First-principles data

| formula | space group | system | method | remark | result | expt. |
|---|---|---|---|---|---|---|
| InSc3AlN5 | Cm | - | MS2 | - | formation energy per atom -1.39 eV atom⁻¹ | - |
| Al2PAs | R3m | - | r2SCAN+D3(BJ) | - | harmonic average of the effective mass of holes over crystal directions 0.309 m₀ | - |
| WMo3O12 | Pm | +3.6% shear strain between [100] and [001] | rev-vdW-DF2 | - | mean nearest-neighbour (NN) spacing 1.778 Å; d_min(O–first shell) 1.680 Å; largest O–ligand distance in the first coordination shell 1.955 Å | - |
| CuPt-ordered GaAlAs2 | R3m | at 1 GPa | DFT (LDA) | - | theoretical energy gap 0.95 eV | - |
| NbWS3Te | P3m1 | +1.6% biaxial strain in the (0001) plane | PBE+D3(BJ) | - | density of states within about 0.2 eV of the Fermi energy 0.477 states/eV per atom; energy difference ΔE with respect to the unstrained lattice 6.826 meV/atom; average in-plane normal stress (+ tensile, − compressive) 3.550 GPa | - |
| Pt2ReGa | Fm-3m | - | DFT-PBEsol | without LO-TO splitting | highest-frequency Γ mode without LO–TO splitting 151 cm^-1 | - |
| Ta2CS | Amm2 | +2.4% biaxial strain in the (001) plane | DFT-PBEsol | doubtful: the average over energy may be far from the value at the Fermi level itself, and can even change the other way | density of states within about 0.4 eV of the Fermi energy 0.320 states/eV per atom | - |
| SrMgSe2 | R-3m | -0.75% biaxial strain in the (0001) plane | DFT-PBEsol | without LO-TO splitting | highest-frequency Γ mode without LO–TO splitting 256 cm^-1 | - |
| Sc6Cr2CN | Fm-3m | - | DFT-PBE | - | theoretical density 3.639 g/cm^3; mean nearest-neighbour (NN) spacing 2.433 Å; lattice constant a 9.002 Å; mean Cr-site bond distance (CN = 12) 3.183 Å | - |
| Fe2CoPtB4 | Pm | - | PET-OMat-S (machine-learned potential) | - | bulk modulus 263 GPa | - |
| TiNbAl4 | Amm2 | - | DFT-r2SCAN | - | formation energy per atom -0.45 eV atom⁻¹ | - |
| Ge3Ta5C5Sn3 | P3m1 | at 4 GPa | rev-vdW-DF2 | - | lattice constant a 3.289 Å; c lattice constant 29.29 Å; theoretical density 9.312 g/cm^3; mean nearest-neighbour (NN) spacing 2.212 Å; d_min(Ta–first shell) 2.029 Å; largest Ta–ligand distance in the first coordination shell 2.738 Å | - |
| In3AlN4 | R3m | -3% biaxial strain in the (10-10) plane | DFT-PBEsol | - | average in-plane normal stress (+ tensile, − compressive) -8.036 GPa | - |
| Mn5FeGe2 | Amm2 | +1.5% shear strain between [100] and [010] | DFT (LDA) | - | density of states within about 0.2 eV of the Fermi energy 0.832 states/eV per atom; spin polarization around the Fermi energy 23.30 %; highest spin magnetic moment among all atomic sites 1.728 Bohr magnetons; energy difference ΔE with respect to the unstrained lattice 0.607 meV/atom; shear stress σs 1.168 GPa | - |
| CdZnSe2 | P3m1 | -0.5% biaxial strain in the (0001) plane | PET-MAD-S 1.6 (machine-learned potential) | - | average volume per atom 25.5 Å^3/atom | - |
| germanium carbide | P6_3/mmc | - | PBE+D3(BJ) | - | average volume per atom 17.6 Å^3/atom | - |
| AuPdPtSn | F-43m | - | DFT-PBE | - | formation energy per atom -0.22 eV atom⁻¹ | - |
| simple cubic elemental silicon | - | at 10 GPa | DFT-PBE | - | average volume per atom 14.9 Å^3/atom | Si (Fd-3m) at ambient pressure: volume = 20.02 Å³/atom (298 K, diffraction) |
| SrCaCu2O4 | P4/mmm | +0.5% biaxial strain in the (001) plane | DFT-PBEsol | - | lattice constant a 3.873 Å; c lattice constant 6.546 Å; theoretical density 5.390 g/cm^3; mean nearest-neighbour (NN) spacing 2.087 Å; d_min(Ca–first shell) 2.479 Å; largest Ca–ligand distance in the first coordination shell 2.479 Å | - |
| Nb6As5P | C2 | - | PET-OMAD-S (machine-learned potential) | - | average volume per atom 16.9 Å^3/atom | - |
| WPb2 | P6_222 | - | AM05 | doubtful | total density of states (TDOS) at EF 0.633 states/eV per atom | - |
| BiSb3S2Te4 | Cm | - | PBE0 | - | theoretical direct band gap 0.764 eV | - |
| BaFe2TiO6 | R3 | on the lattice of BaFe2HfO6 | DFT-r2SCAN | - | highest spin magnetic moment among all atomic sites 3.935 Bohr magnetons | - |
| thallium gallium sulfide | P-6m2 | - | SevenNet-0 (machine-learned potential) | doubtful: it includes the strain energy of another functional's geometry | formation energy per atom -0.35 eV atom⁻¹ | - |